Computed values

According to HSE, MgGeSiO5 (C2/c) has a calculated band gap of 5.65 eV.

According to DD-r2SCANH with spin-orbit coupling, CsPb(CO$_{3}$)F (P$\bar{6}$m2) has a calculated band gap of 5.45 eV. In experiments on it, the band gap is 4.15 eV.

At the r2SCAN+rVV10 level, Cs$_{2}$PdBr$_{6}$ (P$\bar{3}$m1) shows a calculated band gap of 0.93 eV. Measurements on Cs2PdBr6 (Fm-3m) find a band gap of 1.58 eV (single crystal, diffuse reflectance).

According to HSE, ZrSn$_{2}$O$_{6}$ (P4$_{2}$/mnm) has a calculated band gap of 4.26 eV.

According to HSE, K$_{2}$NbO$_{3}$(OH) (P1) has a calculated band gap of 3.79 eV.

According to r²SCAN, KHgAu$_{5}$S$_{4}$ (P2/m) has a calculated band gap of 1.98 eV.

At the r2SCAN+rVV10 level, KBiF6 (Pmn21, orthorhombic) shows a calculated band gap of 3.81 eV.

According to r²SCAN, alpha-IrSn$_{4}$ has a calculated band gap of 0.00 eV. In the lab, IrSn4 (I41/acd) shows a band gap of 0 eV (a metal, no gap).

At the GGA-PBEsol level, CsGa$_{2}$SnGe$_{3}$Te$_{2}$ (Amm2) shows a calculated band gap of 0.00 eV.

According to DD-r2SCANH with spin-orbit coupling, NH$_{4}$I phase III has a calculated band gap of 5.88 eV.

According to HSE, GaAlBiSb (R3m) has a calculated band gap of 0.40 eV.

According to HSE, B2Se4Zn (#82) has a calculated band gap of 3.20 eV.

At the HSE level, Cs$_{2}$CaOsH$_{6}$ (Fm$\bar{3}$m) shows a calculated band gap of 2.27 eV.

According to r2SCAN+rVV10, Li$_{7}$NBr$_{4}$ (Immm) has a calculated band gap of 2.85 eV.

According to r²SCAN, SrLaO$_{2}$ (P4/nmm) has a calculated band gap of 0.00 eV.

According to r²SCAN, KNa$_{2}$B$_{3}$O$_{6}$ (P2$_{1}$/c) has a calculated band gap of 4.72 eV.

According to r²SCAN, 1T-Li$_{2}$NiO$_{2}$ has a calculated band gap of 2.95 eV.

According to HSE06+D3, Cd$_{3}$PI$_{2}$Br (Pm) has a calculated band gap of 2.16 eV.

According to r2SCAN+rVV10, Rb$_{2}$KH$_{2}$(BH$_{4}$) (P3m1) has a calculated band gap of 3.84 eV.

At the HSE level, Cs$_{2}$PoSeS (Imm2) shows a calculated band gap of 1.17 eV.

At the GGA-PBEsol level, Hf$_{2}$BeSi (Amm2) shows a calculated band gap of 0.00 eV.

According to HSE, Ca2AlNbO6 (R-3) has a calculated band gap of 5.03 eV.

At the DD-r2SCANH with spin-orbit coupling level, rock-salt SrO shows a calculated band gap of 6.11 eV. In experiments on it, the band gap is 5.8 eV.

According to HSE, KSrCeSbO$_{6}$ (F$\bar{4}$3m) has a calculated band gap of 4.03 eV.

At the HSE level, BaPb$_{2}$I$_{6}$ (P$\bar{3}$1m) shows a calculated band gap of 3.50 eV.

According to r²SCAN, Li2H (R-3m) has a calculated band gap of 0.00 eV.

At the HSE level, Ag$_{2}$S (P2$_{1}$2$_{1}$2$_{1}$) shows a calculated band gap of 0.08 eV. In the lab, Ag2S (monoclinic phase I (distorted anti-PbCl2 type), P21/c) shows a band gap of 0.9 eV (synchrotron IR transmission).

At the HSE level, Na$_{2}$CO$_{3}$ (C2/c) shows a calculated band gap of 5.53 eV.

According to r²SCAN, ZrAu$_{2}$Zn (Fm$\bar{3}$m) has a calculated band gap of 0.00 eV.

At the r²SCAN level, HfTiNi (Fmmm) shows a calculated band gap of 0.00 eV.

According to r²SCAN, RaAgAu (P$\bar{6}$m2) has a calculated band gap of 0.00 eV.

At the HSE level, CsBrF$_{2}$ (P4/mmm) shows a calculated band gap of 4.05 eV.